Sn2CdZnP3As (P1) was studied in MACE-MPA-0 (machine-learned potential) (remark: without LO-TO splitting), where its highest zone-center phonon frequency equals 315 cm-1.
ZnHgBeTe3 (Imm2) was studied in hybrid DFT (HSE06) (remark: without LO-TO splitting), where its highest zone-center phonon frequency equals 448 cm-1.
Within DFT-PBEsol, MgCa4Te5 (Immm) (+2% biaxial strain in the (001) plane) (remark: without LO-TO splitting) is found to have a highest zone-center phonon frequency of 212 cm-1.
Within BLYP, cubic perovskite MgCsCl3 (at 1 GPa) (remark: without LO-TO splitting) is found to have a highest zone-center phonon frequency of 200 cm-1.
Within DFT-PBEsol, CuLi3 (Pmm2) (remark: without LO-TO splitting) is found to have a highest zone-center phonon frequency of 441 cm-1.
Within BLYP, CaVO2H (P4/mmm) (remark: not the ground state; doubtful; without LO-TO splitting) is found to have a highest zone-center phonon frequency of 1540 cm-1.
Within optB88-vdW, AlAg2BS4 (I-4) (remark: without LO-TO splitting) is found to have a highest zone-center phonon frequency of 598 cm-1.
Within DFT (r2SCAN), In2CuAgSe4 (I-4) (at 4 GPa) (remark: without LO-TO splitting) is found to have a highest zone-center phonon frequency of 232 cm-1.
Within SevenNet-0 (machine-learned potential), MgCdO2 (R3m) (remark: without LO-TO splitting) is found to have a highest zone-center phonon frequency of 512 cm-1.
Within PET-OMAD-S+D3(BJ) (machine-learned potential), ZrTiSnS6 (P3m1) (+2% uniaxial strain along [11-20], other dimensions held) (remark: without LO-TO splitting) is found to have a highest zone-center phonon frequency of 365 cm-1.
Within r2SCAN+D3(BJ), OsSrRb2O6 (Fm-3m) (remark: without LO-TO splitting) is found to have a highest zone-center phonon frequency of 856 cm-1.
SrBaB2O5 (P1) was studied in MACE-MPA-0 (machine-learned potential) (remark: without LO-TO splitting), where its highest zone-center phonon frequency equals 1295 cm-1.
Within DFT-PBEsol, Li2AlIrO4 (P2/m) (remark: without LO-TO splitting) is found to have a highest zone-center phonon frequency of 606 cm-1.
Within MACE-MPA-0 (machine-learned potential), ZnHfO3 (Amm2) (remark: without LO-TO splitting) is found to have a highest zone-center phonon frequency of 731 cm-1.
Zn3Zr2Hf (P4/mmm) was studied in HISS (remark: without LO-TO splitting), where its highest zone-center phonon frequency equals 204 cm-1.
AuAg2K3Cl6 (C2/m) was studied in DFT (r2SCAN) (remark: without LO-TO splitting), where its highest zone-center phonon frequency equals 336 cm-1.
Within DFT (r2SCAN), PtB (P63/mmc) (remark: doubtful; without LO-TO splitting) is found to have a highest zone-center phonon frequency of 644 cm-1.
Within hybrid DFT (HSE06), Al2FeMn (Fm-3m) (remark: without LO-TO splitting) is found to have a highest zone-center phonon frequency of 298 cm-1.
Zn2PtY3 (P4/mmm) was studied in DFT-PBEsol (remark: without LO-TO splitting), where its highest zone-center phonon frequency equals 186 cm-1.
BiAu2Ni3 (P-6m2) was studied in DFT (r2SCAN) (remark: without LO-TO splitting), where its highest zone-center phonon frequency equals 243 cm-1.
Within DFT-PBEsol, MgCdHgSe3 (Cm) (remark: without LO-TO splitting) is found to have a highest zone-center phonon frequency of 275 cm-1.
zincblende CuO (-1.2% uniaxial strain along [110]) was studied in HISS (remark: doubtful: the cells may differ in a second way, such as a distortion that only some of them made, so their differences needn't come from the stated change; without LO-TO splitting), where its highest zone-center phonon frequency equals 450 cm-1. Experimentally, unstrained CuO (monoclinic tenorite, C2/c) has a highest zone-centre phonon of 633.5 cm⁻¹ (powder, in situ Raman).
Ca3MgSr2Ba6 (Imm2) was studied in PET-MAD-S 1.6 (machine-learned potential) (remark: without LO-TO splitting), where its highest zone-center phonon frequency equals 124 cm-1.
NbAsS (Immm) (+3% uniaxial strain along [001]) was studied in SevenNet-0 (machine-learned potential) (remark: without LO-TO splitting), where its highest zone-center phonon frequency equals 297 cm-1.